Compound  Space group  System  Functional  Result  measured
LiMgRhSn intermetallic  F4̄3m  -  LDA (VWN)  density of states N(E) averaged over approximately E_F ± 0.2 eV 0.412 states/eV per atom; average v_F 7.771 10⁵ m/s  -
C49 HfSi₂  Cmcm  -  vdW-DF-cx  density of states N(E) averaged over approximately E_F ± 0.2 eV 0.245 states/eV per atom  -
nickeline (NiAs)  P63/mmc  +1.5% uniaxial strain along [0001]  optB88-vdW  density of states N(E) averaged over approximately E_F ± 0.2 eV 0.582 states/eV per atom; average v_F 5.742 10⁵ m/s; E_strain 1.290 meV per atom; uniaxial stress (tension positive) 1.770 GPa  -
Mo  -  at 5 GPa  AM05  density of states N(E) averaged over approximately E_F ± 0.2 eV 0.610 states/eV per atom; average v_F 8.153 10⁵ m/s; intraband plasma frequency ω_p (isotropic average) 9.047 eV; bulk resistivity × MFP, directional mean 5.707 10⁻¹⁶ Ω m²  Mo (Im-3m): product of resistivity and mean free path = 7.7 10⁻¹⁶ Ω m² (film, 295 K, by Fuchs' model, Fuchs-Sondheimer fit of resistivity against thickness); Mo (Im-3m) at ambient pressure: plasma energy = 5.78 eV (from infrared Drude fit, optical)
AlTiCN  R3m  -  revTPSS  density of states N(E) averaged over approximately E_F ± 0.2 eV 0.063 states/eV per atom  -
fcc Ca  Fm3̄m  +2% biaxial strain in the (111) plane  DFT-PBE  density of states N(E) averaged over approximately E_F ± 0.2 eV 1.188 states/eV per atom; average v_F 4.237 10⁵ m/s; c-axis Drude plasma frequency 4.013 eV; bulk resistivity × MFP, directional mean 12.17 10⁻¹⁶ Ω m²; basal-plane ρλ 11.13 10⁻¹⁶ Ω m²; ρ_0λ along c 14.95 10⁻¹⁶ Ω m²  -
purple plague (AuAl2)  Fm-3m  at 2.5 GPa  DFT-PBEsol  density of states N(E) averaged over approximately E_F ± 0.2 eV 0.300 states/eV per atom; average v_F 10.90 10⁵ m/s; intraband plasma frequency ω_p (isotropic average) 7.648 eV; bulk resistivity × MFP, directional mean 10.02 10⁻¹⁶ Ω m²  -
B2 MgAg  Pm3̄m  +4.5% biaxial strain in the (001) plane, other dimensions held  DFT (LDA)  density of states N(E) averaged over approximately E_F ± 0.2 eV 0.279 states/eV per atom; average v_F 12.76 10⁵ m/s; E_strain 34.13 meV per atom; avg. in-plane stress (+ = tension) 6.612 GPa  -